Simulation summary

crystal; symmetry; case; experiment; method; remark; result
Cu3Au-type Ni3Sn; -; -; volume 13.03 Å³/atom (diffraction); PBE; -; mean atomic volume 13.0 Å³/atom
potassium antimonide (K3Sb); P63/mmc; pressurized to 3 GPa; K3Sb (Na3As type, P63/mmc) at ambient pressure: a = 6.037, c = 10.717 Å, density 2.35 g/cm³; r2SCAN; -; "a 5.779 Å; unit-cell parameter c 10.13 Å; theoretical density 2.709 g/cm³; average nearest-neighbor distance 3.333 Å; distance from antimony to the closest atom in its first coordination shell 3.336 Å; longest Sb–X distance (X = first-shell neighbor) 3.729 Å"
CsCl-type ZrCu; -; -; -; revPBE; -; "DOS near EF (about ±0.2 eV) 1.419 states/eV per atom; average band velocity magnitude at EF 2.890 10⁵ m/s; highest spin magnetic moment among all atomic sites 0.000 μB"
InSc4N5; R-3m; -; -; LDA; -; "a 3.173 Å; unit-cell parameter c 38.51 Å; theoretical density 5.411 g/cm³; average nearest-neighbor distance 2.226 Å; distance from nitrogen to the closest atom in its first coordination shell 2.205 Å; longest N–X distance (X = first-shell neighbor) 2.283 Å"
ZrFe2BaO6; P4/mmm; -; -; rigid-ion Morse (force field); -; mean atomic volume 11.5 Å³/atom
Hg3Mg2SeTe4; R3m; -; -; PBE; -; formation enthalpy -0.46 eV/atom
Ta2O5; I4/mmm; -; Ta2O5 (Amm2): band gap 4.0 eV (powder, diffuse reflectance); PBE; -; calculated direct gap Eg,dir 1.662 eV
Au2Na; Fd-3m; -1.5% uniaxial strain along [110]; -; PBE; -; "theoretical density 11.14 g/cm³; average nearest-neighbor distance 2.943 Å; distance from sodium to the closest atom in its first coordination shell 3.257 Å; longest Na–X distance (X = first-shell neighbor) 3.447 Å; mean lateral strain ε_lat 0.468 %"
VOTe; Cmmm; -; -; PET-OMat-S (machine-learned potential); -; mean atomic volume 18.2 Å³/atom
tungsten(VI) oxide (WO3); Pm-3m; (001)-plane biaxial strain: +1.5%, cell clamped out of plane; -; PBE; without LO-TO splitting; highest Γ-point phonon frequency 537 cm⁻¹
ZrTiSi2; Pmn21; +1.2% biaxial strain in the (001) plane; -; PET-OMat-S (machine-learned potential); -; "total energy per atom referenced to zero strain 4.195 meV/atom; average of the two in-plane principal stresses (tension taken as positive) 3.360 GPa"
Bi3SbSeTe5; Pm; uniaxial strain ∥ [100]: -2.4%; -; PBE0@PBE; -; calculated bandgap 1.02 eV
Ga2TeSe; -; atomically thin sheet, uniaxially strained by +2% along a shortest lattice vector; -; vdW-DF-cx; doubtful; EA 4.22 eV
silver orthoborate (Ag3BO3); R-3c; (0001) plane strained biaxially by +1.5%; -; PBE; -; lattice strain Δd/d0 of the (0001) planes -3.557 %
Ni4AgCuSn2; R-3m; -; -; PBEsol; -; mean atomic volume 13.5 Å³/atom
NiPdGe2; Pmn21; -; -; LAK; doubtful: it includes the strain energy of another functional's geometry; formation enthalpy -0.12 eV/atom
MgPb2S2Se; Imm2; -1.5% biaxial strain in the (001) plane; -; PBEsol; -; "total energy per atom referenced to zero strain 3.953 meV/atom; average of the two in-plane principal stresses (tension taken as positive) -1.747 GPa"
Sc3AlN4; Pmmm; -; -; PBEsol; -; formation enthalpy -1.83 eV/atom
TiWSi2; P-6m2; -; -; LDA; -; Debye temperature from elastic constants 448.6 K
TaInK4Cl12; R-3m; (0001) plane strained biaxially by +1.5%; -; PBEsol; doubtful; hole effective mass (harmonic mean over directions) 2.213 m₀
WTiAs2; Imm2; -; -; PET-OMat-S (machine-learned potential); -; mean atomic volume 16.6 Å³/atom
Ti2Hf; C2/m; uniaxial strain ∥ [001]: +1.2%; -; PET-OMat-S (machine-learned potential); -; mean atomic volume 19.2 Å³/atom
Al4AsPSb2; Pm; pressurized to 1.5 GPa; -; PBE; -; lowest optical phonon frequency at Γ (imaginary shown as negative) 57.74 cm⁻¹
Ni4ZnO5; Immm; +3% biaxial strain in the (001) plane; -; PBE; doubtful; "DOS near EF (about ±0.2 eV) 0.280 states/eV per atom; DOS spin polarization near EF 5.74 %; total energy per atom referenced to zero strain 12.73 meV/atom"
Re2SSeTe2; P3m1; -; -; MS2; -; DOS near EF (about ±0.2 eV) 0.758 states/eV per atom
Ni6CoPt; R-3m; -; -; PET-OMat-S (machine-learned potential); without LO-TO splitting; highest Γ-point phonon frequency 248 cm⁻¹
Sb2Ga2P3Cl3; Pmm2; -; -; SevenNet-l3i5 (machine-learned potential); without LO-TO splitting; highest Γ-point phonon frequency 333 cm⁻¹
PdCo4Fe5; P4/mmm; (001) plane strained biaxially by +1%; -; PBEsol; -; "a 2.781 Å; unit-cell parameter c 14.88 Å; theoretical density 8.967 g/cm³; average nearest-neighbor distance 2.443 Å; distance from palladium to the closest atom in its first coordination shell 2.645 Å; longest Pd–X distance (X = first-shell neighbor) 2.781 Å"
GaCu2Ag; P4/mmm; -; -; MACE-MPA-0 (machine-learned potential); "doubtful: it relaxed to a cell whose proportions differ from the given one's by over 8%; without LO-TO splitting"; highest Γ-point phonon frequency 172 cm⁻¹
T′-phase praseodymium cuprate; -; (001) plane strained biaxially by +0.5%; unstrained Pr2CuO4 (I4/mmm): ordered moment 0.4 μB (for Cu, neutron scattering); PBE; -; "DOS near EF (about ±0.2 eV) 1.744 states/eV per atom; DOS spin polarization near EF 95.52 %; highest spin magnetic moment among all atomic sites 1.714 μB; total energy per atom referenced to zero strain 0.615 meV/atom; average of the two in-plane principal stresses (tension taken as positive) 1.826 GPa"
Al2GaInSb4; P-4m2; uniaxial strain ∥ [110]: +1%; -; PBE+D3(BJ); doubtful: the gap is so narrow that the bands may be inverted; hole effective mass (harmonic mean over directions) 0.053 m₀
Cu2PF; R-3m; at 2 GPa; -; PBEsol; -; "DOS near EF (about ±0.2 eV) 0.311 states/eV per atom; average band velocity magnitude at EF 6.055 10⁵ m/s"